With B3LYP, we obtain for FeLa4Sb2Se10 (#57) (after r2SCAN+rVV10 structural relaxation) a computed bandgap energy of 2.1 eV.

Calculations on Sc2ZnS4 (#227) with LAK yield an a-axis length of 10.584 angstrom. As measured, it has a = 10.491 Å (powder XRD).

With vdW-DF-cx, we obtain for delta-tungsten carbide a bulk elastic modulus of 404 GPa. Experimentally, it has a bulk modulus of 383.8 GPa (polycrystal, ultrasonic velocities to 14 GPa).

With BLYP, we obtain for thulium nickel borocarbide (#139) an a-axis length of 3.543 angstrom and a cell parameter along the c axis of 10.594 angstrom. In the lab, TmNi2B2C (I4/mmm) shows a = 3.487, c = 10.586 Å (295 K, neutron diffraction).